Task: estimate the SevenNet-0 (machine-learned potential) result for K2NaAuF6 (Fm-3m).
Answer: volume 16.8 Å³ per atom

Q: What does DFT-LDA give for Ti2ZnSn (I4/mmm)?
A: The volume is 16.1 Å³ per atom.

In the lab, TaSiAs (P4/nmm) shows a volume of 16.03 Å³/atom (diffraction).
Q: What does DFT-LDA give for TaSiAs (P4/nmm)?
A: The volume is 15.6 Å³ per atom.

Task: estimate the PET-MAD-S 1.6 (machine-learned potential) result for TiLi (P4/nmm) (remark: doubtful: it relaxed to a cell whose proportions differ from the given one's by over 8%).
Answer: volume 18.6 Å³ per atom

Q: What does PET-OMat-S (machine-learned potential) give for MgCd2ZnSe4 (P-42m)?
A: The volume is 27.5 Å³ per atom.

Q: What does DFT-LDA give for Ge5SnS5Te (P3m1) (biaxially strained by -1.2% in the (0001) plane)?
A: The volume is 21.4 Å³ per atom.

Q: What does r2SCAN meta-GGA give for AlB2N3 (P3m1) (at 2.5 GPa)?
A: The volume is 7.3 Å³ per atom.

Q: What does r2SCAN+SOC give for ordered Mg0.5Zn0.5Cu (P4/mmm)?
A: The volume is 13.6 Å³ per atom.